DFT results

| Compound | Symmetry | System | experiment | Theory | Remark | Result |
|---|---|---|---|---|---|---|
| tetragonal Co3ZrHf2(110) surface | #123 | d_slab = 6.6 Å | - | PBEsol | - | average distance from each atom to its closest neighbor 2.612 Å; film thickness (nucleus to nucleus) 4.568 Å; shortest interatomic contact 2.511 Å |
| cubic GaIrV6 | #200 | germanium-on-gallium substitution, 1 in every 4 substituted | - | r2SCAN | - | length of lattice vector a 4.750 Å; ⟨d_NN⟩ (dopant site, 12-fold coordination) 2.653 Å; relative change in volume per atom -0.053 % |
| ZnCu | Fd-3m | - | ZnCu (Pm-3m): formation enthalpy = -23.9 kJ/mol, or -0.124 eV/atom | HSE06 | - | enthalpy of formation -0.08 eV per atom |
| SiTe | - | gallium-on-silicon substitution in a sheet, 1 in every 18 substituted | - | HSE06 | doubtful | work function Φ 4.34 eV |
| tetragonal RuSrO3 | #140 | hafnium-on-ruthenium substitution, 1 in every 8 substituted | - | vdW-DF-cx | - | density of electronic states g(E) within roughly 0.4 eV on either side of the Fermi level 0.525 states/eV per atom; near-E_F spin polarization -12.08 %; total spin moment m_s of the cell 11.2 μB; largest local magnetic moment (spin contribution) 1.223 μB |
| YNi4Al | Cmmm | - | - | r2SCAN+rVV10 | - | density of electronic states g(E) within roughly 0.4 eV on either side of the Fermi level 0.615 states/eV per atom |
| tetragonal Rh5ScMg4 | #123 | calcium-on-magnesium substitution (next to 5 Mg, 8 Rh and 1 Sc), 1 in every 16 substituted | - | vdW-DF3-opt1 | - | density of electronic states g(E) within roughly 0.4 eV on either side of the Fermi level 0.567 states/eV per atom |
| In5NP4 | I-4 | As substituting for P, 1 in 16 | - | HISS | - | calculated maximum bandgap in the neighbourhood of the Fermi energy 1.270 eV; calculated E_gap (HOMO-LUMO) 1.270 eV |
| orthorhombic Zn4MgSe4Te(010) surface | #44 | d_slab = 8.2 Å | - | SevenNet-0 (machine-learned potential) | - | specific surface energy 0.32 J/m² |
| HfS2Br2 | C2/m | sheet, 2 layers | - | LDA | - | calculated direct gap E_g,dir 1.616 eV |
| tetragonal GaCuPd6 | #123 | neutral carbon at an interstitial site, supercell size: 32 atoms | - | LDA | - | density of electronic states g(E) within roughly 0.4 eV on either side of the Fermi level 0.845 states/eV per atom |
| gamma-CuBe(110) surface | - | d_slab = 20.7 Å | - | r2SCAN | - | average distance from each atom to its closest neighbor 2.301 Å; film thickness (nucleus to nucleus) 18.84 Å |
| tetragonal Ga4Ru2CoFe | #107 | - | - | r2SCAN+rVV10 | doubtful: it includes the strain energy of another functional's geometry | enthalpy of mixing ΔH_mix from the P4/mmm end members FeCo3Ga4 and FeRu3Ga4 7.865 meV/atom |
| hexagonal Mg3BN3 | - | platinum-on-boron substitution, 1 in every 6 substituted | - | DD-RSH-CAM | - | total spin moment m_s of the cell 1 μB; largest local magnetic moment (spin contribution) 0.360 μB |
| AgIn | P6/mmm | neutral In vacancy (site 1 of 2), 36-atom cell, In-rich | - | r2SCAN | - | formation enthalpy 0.68 eV |
| rhombohedral Te3As4 | #166 | phosphorus-on-arsenic substitution (3-fold site), 1 in every 16 substituted | - | r2SCAN | doubtful | density of electronic states g(E) within roughly 0.4 eV on either side of the Fermi level 0.228 states/eV per atom |